1. MgHe2TiF6 (space group Fm-3m): PBEsol volume 11.5 Å³/atom
2. β-MoGe2 (space group I4/mmm), -3.6% uniaxial strain along [100]: LDA volume 14.5 Å³/atom; vs experiment: unstrained MoGe2 (Pnma): volume 15.65 Å³/atom (diffraction)
3. IrTlTe$_{2}$ (space group P$\bar{3}$m1, no. 164): r²SCAN volume 27.9 Å³/atom
4. C54 TiSi2 (space group Fddd): vdW-DF3-opt1 volume 14.0 Å³/atom; vs experiment: volume 14.14 Å³/atom (diffraction)
5. HfBa$_{2}$Se$_{4}$ (space group I4/mmm, no. 139), +1% biaxial strain in the (001) plane: PET-OMAD-S+D3(BJ) (machine-learned potential) volume 29.6 Å³/atom
6. MgZnO2 (space group R-3m): PET-MAD-S 1.6+D3(BJ) (machine-learned potential) volume 9.4 Å³/atom
7. ZrTi2N (space group Cmmm): OFR2 volume 14.9 Å³/atom
8. Cd$_{3}$Mg$_{2}$O$_{5}$ (space group Imm2, no. 44): HSE06 volume 14.3 Å³/atom
9. ruthenium diselenide (space group P4$_{2}$/mnm, no. 136): PBEsol volume 19.8 Å³/atom; vs experiment: RuSe2 (Pa-3): volume 17.41 Å³/atom (diffraction)
10. GaAl4As3Bi2 (space group R3m): r²SCAN volume 26.3 Å³/atom
11. GaInAlBSb$_{2}$As$_{2}$ (space group Pm, no. 6): r2SCANh+SOC volume 24.2 Å³/atom
12. strontium titanium oxide (space group R3c, no. 161): optB88-vdW volume 12.1 Å³/atom; vs experiment: SrTiO3 (Pm-3m): volume 11.91 Å³/atom (diffraction)